When BaO (Fm-3m) is measured, the band gap is 4.2 eV (single crystal).
Q: What does HSE06@PBE give for rock salt BaO?
A: The calculated band-gap energy is 3.33 eV.

Measurements on GaInP2 (alloy, F-43m) find a band gap of 1.9 eV (295 K).
Task: estimate the PBE0@PBE result for GaInP2 (space group P3m1).
Answer: calculated band-gap energy 2.07 eV

Q: What does r2SCAN meta-GGA give for hexagonal Li3P (space group P6_3/mmc) (biaxially strained by +1% in the (11-20) plane)?
A: The orientationally averaged effective hole mass (harmonic average) is 0.655 m0, the E_strain is 0.886 meV atom⁻¹ and the direction-averaged in-plane stress σip (positive for tension) is 0.987 GPa.

Task: estimate the DFT (PBEsol) result for Zn4Se3S (space group P-43m).
Answer: bulk modulus 68 GPa

When Au (Fm-3m) is measured, the shear modulus is 28 GPa (hard), the Young's modulus is 78 GPa (isotropic), the C11 is 192.44 GPa (single crystal, 296.5 K) and the C12 is 157 GPa (fcc, single crystal, 298 K).
Task: estimate the DFT-LDA result for Au (space group Fm-3m).
Answer: mean density of states in a window of roughly ±0.2 eV centred on EF 0.282 states/eV per atom, average vF 13.43 10⁵ m/s, G_VRH 26.58 GPa, Hill-averaged Young's modulus 76.23 GPa, elastic stiffness coefficient c11 212.7 GPa and elastic stiffness coefficient c12 183.4 GPa

Q: What does PET-OMAD-S (machine-learned potential) give for VTaNbC3 (space group I4mm)?
A: The mean atomic volume is 10.4 Å³/atom.

Q: What does DFT (PBEsol) give for zinc blende AlAs (uniaxial strain ε = -3% along [111])?
A: The orientationally averaged effective hole mass (harmonic average) is 0.238 m0, the E_strain is 8.179 meV atom⁻¹ and the uniaxial stress σ (positive in tension) is -3.739 GPa.

Task: estimate the DFT (PBEsol) result for TiTaC2 (space group R-3m).
Answer: ρ(300 K) 14.0 micro-ohm cm

Task: estimate the DFT (PBEsol) result for TaNbP2 (space group P4/mmm).
Answer: minimum optical phonon frequency ω_min at the Γ point (imaginary modes negative) -136.5 1/cm

Task: estimate the PET-OMAD-S (machine-learned potential) result for K7LiS4 (space group P-43m).
Answer: frequency of the highest optical mode at Γ in the computed cell 202.8 1/cm

Q: What does DFT-LDA give for rock-salt SrS (space group Fm-3m) (+1.5% biaxial strain in the (111) plane)?
A: The E_strain is 3.530 meV atom⁻¹ and the direction-averaged in-plane stress σip (positive for tension) is 1.440 GPa.

Task: estimate the PET-MAD-S 1.6 (machine-learned potential) result for rock-salt ScS (space group Fm-3m) (+3% biaxial strain in the (111) plane).
Answer: E_strain 15.49 meV atom⁻¹ and direction-averaged in-plane stress σip (positive for tension) 4.485 GPa

In experiments on unstrained BeSe (zincblende, F-43m), the smallest direct gap is 5.5 eV (direct gap at zone centre).
Q: What does AM05 give for zinc-blende BeSe (space group F-43m) (-2.25% biaxial strain in the (001) plane, other dimensions held)?
A: The calculated direct band gap is 4.672 eV.

In experiments on SrB6 (Pm-3m), the Debye temperature is 889 K.
Task: estimate the PET-OMAD-S (machine-learned potential) result for SrB6 (space group Pm-3m).
Answer: longitudinal wave speed cL in a polycrystal 9.077 km/s, shear sound speed (polycrystalline) 5.777 km/s and θD from the mean sound velocity 866.6 K

Q: What does DFT (PBEsol) give for YAlN2 (space group P3m1)?
A: The bulk modulus is 138 GPa.

Task: estimate the PET-MAD-S 1.6 (machine-learned potential) result for InGaAl2N4 (space group I-4).
Answer: mean atomic volume 11.8 Å³/atom

As measured, CdSe (P63mc) has a thermal conductivity of 7.2 W/(m K) (polycrystal, 295 K, less the electrons' part, laser flash).
Task: estimate the PET-OMAD-S (machine-learned potential) result for cubic CdSe (space group F-43m).
Answer: mean phonon thermal conductivity κph at a temperature of 300 K 9.213 W m⁻¹ K⁻¹ and average lattice thermal conductivity of the isotopically pure crystal at room temperature 9.539 W m⁻¹ K⁻¹

Q: What does DFT (PBEsol) give for matlockite-type BaFCl (at a pressure of 6 GPa)?
A: The ΔV/V0 is -9.376 %.

Q: What does DFT-LDA give for half-Heusler MgNiBi?
A: The mean atomic volume is 19.0 Å³/atom.

As measured, NiTi2 (Fd-3m) has a volume of 14.94 Å³/atom (diffraction).
Task: estimate the r2SCAN meta-GGA result for NiTi2 (space group P-3m1).
Answer: mean atomic volume 14.8 Å³/atom

Q: What does DFT (PBEsol) give for WRuN (space group P4/nmm)?
A: The mean atomic volume is 11.4 Å³/atom.

Task: estimate the DFT-LDA result for RhAg (space group P3m1).
Answer: mean atomic volume 14.6 Å³/atom

Task: estimate the DFT (PBEsol) result for MgCdS2 (space group P3m1) (uniaxial strain ε = -1.5% along [0001]).
Answer: cell parameter a 4.096 Å, c-axis lattice parameter 6.479 Å, density ρ 3.542 g/cc, average nearest-neighbor distance 2.464 Å, shortest Mg nearest-neighbour distance 2.443 Å and distance from magnesium to the furthest atom in its first coordination sphere 2.459 Å

Task: estimate the PBE+D3 result for RbN2 (space group I4/mmm) (at the lattice parameters of RbO2).
Answer: calculated band-gap energy 0.00 eV

Measurements on TlBiS2 (R-3m) at ambient pressure find a volume of 26.59 Å³/atom (295 K, diffraction).
Q: What does DFT (PBEsol) give for TlBiS2 (space group R-3m) (at a pressure of 4 GPa)?
A: The mean atomic volume is 24.3 Å³/atom.

Q: What does vdW-DF-cx give for RhO2 (space group P42/mnm)?
A: The mean density of states in a window of roughly ±0.2 eV centred on EF is 0.620 states/eV per atom.

Q: What does DFT (PBEsol) give for TiRu3Nb2 (space group P-3m1)?
A: The intraband plasma frequency ωp (isotropic average) is 4.785 eV, the ħω_p,ab is 4.534 eV, the Drude plasma frequency for light polarized along c is 5.253 eV, the product of resistivity and electron mean free path, averaged over directions is 7.531 10⁻¹⁶ Ω m², the in-plane ρ0 × λ (⊥ c) is 8.089 10⁻¹⁶ Ω m² and the ρ0 × λ (∥ c) is 6.618 10⁻¹⁶ Ω m².

Q: What does DFT (PBEsol) give for C15 HfZn2 (space group Fd-3m) (-0.8% biaxial strain in the (001) plane)?
A: The density ρ is 10.97 g/cc, the average nearest-neighbor distance is 2.684 Å, the shortest Zn nearest-neighbour distance is 2.536 Å, the distance from zinc to the furthest atom in its first coordination sphere is 2.555 Å and the ε⊥ (normal to the (001) plane) is 0.634 %.

Task: estimate the DFT (PBE) result for Al2NP (space group R-3m).
Answer: formation energy -0.43 eV atom⁻¹

As measured, Mg2Pb (Fm-3m) has a volume of 26.62 Å³/atom (diffraction).
Q: What does AM05 give for Mg2Pb (space group Fm-3m)?
A: The mean atomic volume is 27.1 Å³/atom.

Task: estimate the DFT (PBEsol) result for wurtzite MgTe.
Answer: elastic stiffness coefficient c33 56.20 GPa, elastic stiffness coefficient c44 9.84 GPa, VRH Poisson's ratio 0.362, longitudinal wave speed cL in a polycrystal 3.688 km/s, shear sound speed (polycrystalline) 1.717 km/s and θD from the mean sound velocity 178.7 K

Q: What does DFT (PBEsol) give for Al3InSb4 (space group P-43m)?
A: The G_VRH is 26.34 GPa, the Hill-averaged Young's modulus is 67.40 GPa, the frequency of the highest optical mode at Γ in the computed cell is 319.9 1/cm, the excess enthalpy over a mechanical mixture of F-43m AlSb and F-43m InSb is 5.542 meV atom⁻¹, the VRH Poisson's ratio is 0.280 and the empirically predicted hardness HV is 3.977 GPa.